DFT results

Within r²SCAN+rVV10, KBiO$_2$ [C2/c, no. 15] is found to have a formation energy of -1.54 eV per atom.
Within DFT-PBEsol, Hf$_2$Ta$_2$C$_2$AsP [P-6m2, no. 187] is found to have a volume of 14.2 Å³ per atom.
Within r²SCAN+rVV10, LiZnGe$_2$N$_4$ [I-4, no. 82] is found to have a net magnetic moment of 0.12 μB per atom.
ScMoBC [Cmcm, no. 63] was studied in DFT-PBEsol, where its theoretical band gap equals 0.00 eV.
Within r²SCAN's bands fitted to HSE06's (with spin-orbit coupling), Cu$_4$CdZnSn$_2$S$_8$ [P-42m, no. 111] is found to have a band gap of the bands used, in HSE06 with spin-orbit coupling of 1.23 eV.
Within hybrid DFT (HSE06), Sr$_2$Si$_5$N$_8$ [Pmn2$_1$, no. 31] is found to have a theoretical least direct gap of 4.50 eV and a theoretical band gap with spin-orbit coupling of 4.46 eV. Experiment gives it an optical gap of 4.4 eV (approximate, reflection spectrum).
Within r²SCAN+rVV10, the (001) face of TlYTe$_4$ [I4/mcm, no. 140] is found to have a surface energy of 0.27 J/m².
NiOsTe4 [P21/c] was studied in DFT (r2SCAN), where its volume equals 22.7 Å³ per atom.
Ta$_2$NbB$_2$ [Cmmm, no. 65] was studied in DFT (r2SCAN), where its volume equals 12.7 Å³ per atom.
AgIn$_2$AsTe$_2$ [I-4m2, no. 119] was studied in hybrid DFT (HSE06), where its theoretical least direct gap equals 0.52 eV.
The (301) face of TlAgZn$_2$As$_2$Se$_4$S$_2$ [I222, no. 23] was studied in DFT (r2SCAN), where its surface energy equals 0.38 J/m².
Within r²SCANh, of the electrons alone, at long wavelengths, MgWO4 [C2/m] is found to have a birefringence of 0.299 and a refractive index of 1.929. Experimentally, MgWO4 (P2/c) has a refractive index of 1.988 (at 633 nm, least principal value, prism coupler).
Within DFT (r2SCAN), the (0001) face of Hf$_7$Ge$_2$N$_{10}$ [P-3m1, no. 164] is found to have a work function of 4.76 eV.
GeIrSe [P2$_1$/c, no. 14] was studied in G0W0 with the Wannier-Mott model (from r²SCAN) (remark: estimated for the indirect exciton, with the direct one at 1.62 eV, and with the binding by the Wannier-Mott model), where its theoretical optical gap by G0W0 and the Bethe-Salpeter equation equals 1.33 eV.
Within DFT (r2SCAN), the (110) face of Pd$_3$CuZn$_5$ [I4mm, no. 107] is found to have a work function of 4.72 eV.
Within strained cells' stresses (r²SCAN+rVV10), MgSnSb$_2$ [I-42d, no. 122] (temperature: 600, bands: hse06, carriers: electrons, doping: 19) is found to have a longitudinal modulus, as AMSET was given it of 66 GPa.
The (101) face of NbTeI$_3$ [P2/c, no. 13] was studied in r²SCAN+rVV10, where its surface energy equals 0.22 J/m².
Within r²SCAN+rVV10, the (021) face of AgSi$_2$P$_3$ [Cc, no. 9] is found to have a surface energy of 0.94 J/m².
Within DFT (r2SCAN), MgDyB4 [Cmmm] is found to have a resistivity at 300 K of 10.3 μΩ cm.
Within a fit to the RPA's screening (on r²SCAN's bands), GeRuSe [Pmn2$_1$, no. 31] is found to have an inverse range of the screening of 1.40 Å⁻¹.
Te$_2$Se [P2$_1$2$_1$2, no. 18] (temperature: 300, bands: hse06, carriers: holes, doping: 19) was studied in perturbation theory (r²SCAN), where its electronic permittivity, as AMSET was given it equals 10.4.
Within DFT (r2SCAN), the (010) face of ZnSnO$_2$ [Pca2$_1$, no. 29] is found to have a surface energy of 0.07 J/m².
Within r²SCAN+U, Fe5NbO10 [P-1] is found to have a density of 5.13 g/cm³ and an energy above competing phases of 41 meV/atom.
Li$_2$BaGeS$_4$ [I-42m, no. 121] was studied in r²SCAN with the gap of HSE06, with independent particles, where its film's extinction coefficient k at 193 nm equals 1.09 and its film's refractive index n at 193 nm equals 2.88.